Calculations on Ca2HgP2 (#139) with PET-OMat-S (machine-learned potential) yield an atomic volume of 27.6 Å³ per atom.
Calculations on CuAlTe2 (Pm) (at 1.5 GPa) with r²SCAN+D3(BJ)-ATM+SOC yield an atomic volume of 25.0 Å³ per atom.
In experiments on unstrained Ag3PO4 (P-43n), the volume is 13.68 Å³/atom (diffraction). With r2SCAN meta-GGA, we obtain for Ag3PO4 (#164) (+0.5% axial strain in the [11-20] direction) an atomic volume of 13.8 Å³ per atom.
Calculations on BaCa2S3 (#71) with r2SCAN meta-GGA yield an atomic volume of 27.7 Å³ per atom.